DFT results

crystal	space group	system	theory	remark	V/N [A^3/atom]	experimental value
tetragonal Zr₂Pt₂GaBi	I4̄2d	-1% (110) biaxial strain	PET-OMAD-S (machine-learned potential)	-	21	-
triclinic C₃₂H₁₆B₂Co₂O₈	P1̄	under uniaxial strain of +2.4% in the [100] direction	r2SCAN+rVV10	-	11	unstrained C32H16B2Co2O8 (P-1): volume 11.81 Å³/atom (93 K, diffraction)
PtNi2Ge4	R-3m	+1.2% biaxial strain in the (0001) plane	LDA	-	15	-
tetragonal Ag₄Cu₃Al	I4/mmm	under uniaxial strain of +1.2% in the [001] direction	EAM (force field)	-	15	-
hexagonal ditungsten trinitride	-	under uniaxial strain of +3.6% in the [0001] direction	optB86b-vdW	-	12	-
tetragonal BaAu₂Al₂	P4/nmm	at 2 gigapascals	PBEsol	-	22	-
monoclinic Mn₃NiAl₄	C2/m	-	PBEsol	-	12	-
Cd7ZnSeTe7	R3m	-1% biaxial strain in the (0001) plane	Stillinger-Weber (force field)	-	32	-
tetragonal V₃IrRh	I4mm	-	PBEsol	-	13	-
D03 triiron aluminide	-	-	LDA	-	11	-
trigonal ordered ZnPbS₀.₅Se₁.₅	P3m1	-	HSE06	-	29	-
tetragonal ordered Zr₂.₅Ti₁.₅CoAg₃	I4mm	-	r2SCAN	doubtful	18	-
orthorhombic CoNiInSb	Pmma	-3% (100) biaxial strain	MACE-MPA-0 (machine-learned potential)	-	17	-
monoclinic FeCoPd₄Ni₁₀	C2/m	under uniaxial strain of +1% in the [010] direction	PBEsol	-	12	-
trigonal CdZn₂O₃	P3m1	-	PBEsol	-	13	-
rhombohedral Au₂Pb₅	R3̄m	at 1 gigapascals	HSE06	-	29	-
tetragonal ordered Sr₂Zn₀.₅Cd₀.₅Si₂OS₆	P4̄	under uniaxial strain of +2% in the [100] direction	r2SCAN	-	23	-
rhombohedral ordered Ge₁.₅Si₀.₅C₃	R3m	-	rev-vdW-DF2	-	11	-
Cs3MoO3F3	R3	-	r2SCAN	-	22	-
trigonal Ti₃Ru₂Cu	P3̄m1	-	r2SCAN	-	14	-
rhombohedral CrMnCo₄Al₂	R3̄m	-	PBEsol	-	11	-
orthorhombic Ru₅Al₂In	Cmmm	-	PBEsol	-	14	-
trigonal ordered WS₀.₅SeTe₀.₅	P3m1	+0.8% (0001) biaxial strain	SevenNet-0+D3(BJ) (machine-learned potential)	-	21	-
tetragonal ordered ScZr₀.₅Ti₀.₅Co₂	P4/mmm	+1.2% (100) biaxial strain	PBEsol	-	15	-
cubic CsRbNaYCl₆	F4̄3m	-1.6% (001) biaxial strain	r2SCAN	-	30	-
hydrogen bromide phase III	-	-1.2% (001) biaxial strain	r2SCAN+D3(BJ)	doubtful	22	unstrained HBr (Cmc21): volume 23.36 Å³/atom (diffraction)
Mg2PN3	Cmc21	+1.2% uniaxial strain along [010]	PBEsol	-	11	unstrained Mg2PN3 (Cmc21): volume 10.87 Å³/atom (diffraction)
Cu2HgSnTe4	Aem2	-	SevenNet-l3i5 (machine-learned potential)	-	31	-
monoclinic Cd₃BeS₂Te₂	Pm	+1.5% (001) biaxial strain	PBEsol	-	27	-
hexagonal Y₃Au₂Mg₃	P6̄2m	-	PBEsol	-	24	-
cubic lithium orthomolybdate (Li₂MoO₄)	Fd3̄m	-	r2SCAN	-	11	Li2MoO4 (R-3): volume 13.49 Å³/atom (150 K, diffraction)
monoclinic MnS₆F₂	C2/m	spins antiparallel between neighbouring (001) planes	rev-vdW-DF2	-	19	-